Computed values

We ran DFT-LDA on Rb2CaCd2O4 (C2/m) and found that its wavenumber of the lowest-lying optical phonon at the Brillouin zone centre (negative if imaginary) is 73.74 cm-1.

We ran DFT (PBEsol) on BaMgPF (P4/nmm) and found that its static k value is 14.5.

We ran r2SCAN meta-GGA on delafossite AgAlO$_{2}$ (R$\bar{3}$m) and found that its mean atomic volume is 11.0 A^3/atom. Experimentally, AgAlO2 (P63/mmc) has a volume of 11.09 Å³/atom (diffraction).

We ran HSE06 hybrid DFT on BaNiO3 (P63mc) (+1% biaxial strain in the (0001) plane) and found that its theoretical minimum direct band gap is 3.196 eV.